DFT-PBE run on orthorhombic NbY₃O₇ (Cmmm, No. 65), at 5 GPa finished: V/N = 13.2 Å³ per atom
DFT-PBEsol run on hexagonal Sn₃C₂Ge (P6₃mc, No. 186), under biaxial strain of -1.5% in the (112̄0) plane finished: V/N = 19.2 Å³ per atom
DFT-PBEsol run on IrMoO5 (Amm2), +2.4% biaxial strain in the (001) plane finished: V/N = 13.4 Å³ per atom
PET-OMat-S (machine-learned potential) run on C14 Mg₂Sr (P6₃/mmc, No. 194) finished: V/N = 31.1 Å³ per atom [experiment: volume = 31.40 Å³/atom (diffraction)]
SevenNet-l3i5 (machine-learned potential) run on orthorhombic Ni₂Rb₃KO₄ (Amm2, No. 38), under biaxial strain of -1.2% in the (001) plane finished: V/N = 22.5 Å³ per atom
DFT (r2SCAN) run on tetragonal HfZr₂O₆ (I4/mmm, No. 139), at 3 GPa finished: V/N = 10.8 Å³ per atom
GFN1-xTB (tight binding) run on hexagonal W₂NbTaS₄Se₄ (P6̄m2, No. 187), under biaxial strain of +1.6% in the (0001) plane finished: V/N = 17.9 Å³ per atom
PBE+U run on orthorhombic Co₆Mg₄O₁₃ (Fmm2, No. 42) finished: V/N = 13.5 Å³ per atom